Compound  Space group  Case  expt.  Functional  V/N [Å3/atom]
Ru₂Cl₃Br₃  Amm2, orthorhombic  ε_biax = +2.4% in the (001) plane  -  rVV10  25
Ge7Si3  R3m  -  -  Tersoff (force field)  22
LaCo₂B₂  I4/mmm, tetragonal  ε_biax = +0.8% in the (001) plane  -  DFT (PBEsol)  13
α-stannous oxide  -  -  volume 18.13 Å³/atom (296 K, diffraction)  DFT-LDA  16